Computed values

Within HSE06+D3, 2H-GaS (remark: without LO-TO splitting) is found to have an ω_max(Γ) of 370 cm^-1. As measured, GaS (P63/mmc) has a highest zone-centre phonon of 359 cm⁻¹ (layered hexagonal, Raman spectroscopy).